Calculated properties

Compound, Symmetry, Case, Functional, Computed band gap [eV], expt.
orthorhombic CaNi2Pd2Al6, "Amm2, no. 38", in the CaNi2Pd2Ga6 lattice, r2SCAN, 0.00, -
M'-YTaO4, -, -, sX-LDA, 5.36, "band gap 5.1 eV (powder, absorption edge and luminescence excitation)"
rhombohedral B2Al5P7, "R3m, no. 160", under an applied pressure of 2 GPa, LDA, 0.92, -
tetragonal Ti4Mn3Rh, "P4/mmm, no. 123", uniaxial [110] strain of -4.5%, r2SCAN-L, 0.00, -
monoclinic ordered Mg0.1Cd0.3Zn0.6S, "Pm, no. 6", -, revPBE0, 3.48, -
tetragonal SrPbMo2O8, "I-4, no. 82", -, HSE06, 4.38, -
tetragonal TaTcIrGa, "P4_2/mmc, no. 131", -, r2SCAN, 0.00, -
rhombohedral CdSc2SnO6, "R3, no. 146", uniaxial [0001] strain of -0.5%, r2SCANh, 4.10, -
pre-perovskite PbTiO3, I4/m, -, r2SCAN, 2.62, -
melilite-type Ba2CdGe2O7, -, in the Ba2CuGe2O7 lattice, r2SCAN, 3.65, -
trigonal TiWS2Se2, "P-3m1, no. 164", ε_biax = +0.5% in the (0001) plane, LDA, 0.00, -
orthorhombic LaSnAgN, "Cmcm, no. 63", -, PBEsol, 0.00, -
tetragonal Ba2TiSnO6, "P4/mmm, no. 123", uniaxial [001] strain of +1.5%, GW (G₀W₀@PBE), 3.22, -
Zr3TaSe8, C2/m, -, HSE06, 0.00, -
trigonal CuZnScO3, "P3m1, no. 156", -, HSE06+D3(BJ), 1.94, -
Fe5CoPd2Ni2, P4/mmm, +1% biaxial strain in the (001) plane, HISS, 0.00, -